crystal, space group, system, observed, method, remark, result
tetragonal Cd2HgS3, #119, +1% biaxial strain in the (001) plane, -, Stillinger-Weber (force field), -, "energy difference ΔE with respect to the unstrained lattice 1.619 meV per atom; average in-plane normal stress (+ tensile, − compressive) 1.027 GPa"
orthorhombic I2NbSe16Ta3, #22, +1% uniaxial strain along [001], -, DFT (PBEsol), -, maximum first-shell bond length around tantalum 2.703 angstrom; average strain perpendicular to the loading direction -0.154 %
rutile NbO2, -, at 8 GPa, NbO2 (I41/a) at ambient pressure: volume = 11.68 Å³/atom (diffraction), SevenNet-l3i5 (machine-learned potential), -, V/N 12 Å³/atom
tetragonal O9Pb3SnZr2, #123, at 3 GPa, -, DFT (r2SCAN), -, a-axis length 4.121 angstrom; c lattice constant 12.29 angstrom; density ρ 8.489 g cm⁻³; mean nearest-neighbor separation 2.214 angstrom
tetragonal Pb4SSe3, #123, -, -, PET-MAD-S 1.6 (machine-learned potential), doubtful: it includes the strain energy of another functional's geometry, formation energy from the elements -0.7 eV per atom
L12 Co3Nb, -, at 7.5 GPa, -, optB88-vdW, -, elastic stiffness coefficient c44 183.1 GPa; Poisson's ratio (Voigt–Reuss–Hill average) 0.274; v_L (polycrystal) 6.974 km s⁻¹; isotropic aggregate V_S 3.893 km s⁻¹; Θ_D (elastic) 569.2 K
orthorhombic Li2PbSe4Zr, #25, at 2 GPa, -, DFT (PBEsol), -, a-axis length 3.861 angstrom; lattice constant b 5.442 angstrom; c lattice constant 8.266 angstrom; density ρ 6.006 g cm⁻³; mean nearest-neighbor separation 2.682 angstrom; Zr-site bond length averaged over the 6 nearest neighbours 2.690 angstrom
cubic O4SiSn, #216, -, -, DFT (PBEsol), -, V/N 22 Å³/atom